First-principles data

Task: estimate the DFT-HSE06 result for Hf4PtCu (P4/mmm) (remark: without LO-TO splitting).
Answer: ω_max(Γ) 174 cm^-1

Task: estimate the DFT-PBEsol result for Fe3S4 (Fd-3m) (at 5 GPa) (remark: doubtful; without LO-TO splitting).
Answer: ω_max(Γ) 470 cm^-1

Task: estimate the DFT-PBEsol result for L12 Pt3Ag (Pm-3m) (+1% uniaxial strain along [110]) (remark: without LO-TO splitting).
Answer: ω_max(Γ) 206 cm^-1

Q: What does DFT (LDA) give for SiGe (P-6m2, no. 187) (+2.4% shear deformation between [0001] and [11-20]) (remark: without LO-TO splitting)?
A: The ω_max(Γ) is 464 cm^-1.
In the lab, Si0.5Ge0.5 (diamond-type random alloy, Fd-3m) shows a highest zone-centre phonon of 490 cm⁻¹ (film, 300 K, Raman scattering).

Task: estimate the DFT-r2SCAN result for BaCuO4 (P-1, no. 2) (remark: without LO-TO splitting).
Answer: ω_max(Γ) 1203 cm^-1

Task: estimate the optB88-vdW result for OsPdAs (F-43m, no. 216) (remark: without LO-TO splitting).
Answer: ω_max(Γ) 231 cm^-1

Q: What does r²SCAN+D4 give for CdInGaSe2Te2 (C2) (at 4 GPa) (remark: without LO-TO splitting)?
A: The ω_max(Γ) is 253 cm^-1.

Task: estimate the DFT-HSE06 result for ZrNi2Si2 (I4/mmm) (-1.2% biaxial strain in the (001) plane) (remark: without LO-TO splitting).
Answer: ω_max(Γ) 491 cm^-1

Q: What does WC give for CdZn3Se3Te (P3m1, no. 156) (remark: without LO-TO splitting)?
A: The ω_max(Γ) is 242 cm^-1.

Q: What does DFT-HSE06 give for Ba2Zn2As2O (I4/mmm, no. 139) (remark: without LO-TO splitting)?
A: The ω_max(Γ) is 368 cm^-1.

Q: What does DFT-r2SCAN give for cubic ZrAl3 (cell parameters taken from ZrPt3) (remark: without LO-TO splitting)?
A: The ω_max(Γ) is 360 cm^-1.

Q: What does DFT-PBEsol give for CaGeIn4O8 (R3m, no. 160) (remark: without LO-TO splitting)?
A: The ω_max(Γ) is 640 cm^-1.